Calculations on SnH4 (C2/c) (at 1 GPa) with HSE06+D3 yield a calculated electronic band gap of 5.64 eV.

Calculations on Hf₂ZrRu₃Fe₃Si₃ (No. 44) with GGA-PBEsol yield a calculated electronic band gap of 0.25 eV.

With PBEsol+SOC, we obtain for CuPdZnGa (F-43m) a calculated electronic band gap of 0.00 eV.

With HSE, we obtain for CaPdGa₂Sn (No. 42) a calculated electronic band gap of 0.00 eV.

With HSE, we obtain for Cd₅Ag (No. 187) (cell parameters taken from Au₅Ag) a calculated electronic band gap of 0.00 eV.

Experimentally, unstrained MoP (P-6m2) has a band gap of 0 eV (a metal, no gap). Calculations on hexagonal molybdenum monophosphide (+2.25% [112̄0]/[11̄00] shear strain) with HSE yield a calculated electronic band gap of 0.00 eV.

With AM05, we obtain for Pt₂Ge₂TeS (No. 4) (external pressure of 20 GPa) a calculated electronic band gap of 0.49 eV.

In experiments on unstrained AlN (P63mc), the band gap is 6.1 eV (direct). Calculations on rock-salt aluminium nitride (under biaxial strain of -1% in the (110) plane) with QSGW yield a calculated electronic band gap of 7.23 eV.

With HSE06+D3, we obtain for CaClI (No. 12) a calculated electronic band gap of 5.37 eV.

With revTPSS, we obtain for Rh4TiAl5 (P4/mmm) (on the lattice of Rh4CuAl5) a calculated electronic band gap of 0.00 eV.

With GGA-PBEsol, we obtain for Sr₂Ca₂Ru₄SiGe₃ (No. 107) (under biaxial strain of +0.8% in the (001) plane) a calculated electronic band gap of 0.00 eV.

Calculations on MgCdTe2 (P-4m2) (+1.2% biaxial strain in the (001) plane) with GW (G0W0@r2SCAN) yield a calculated electronic band gap of 2.62 eV.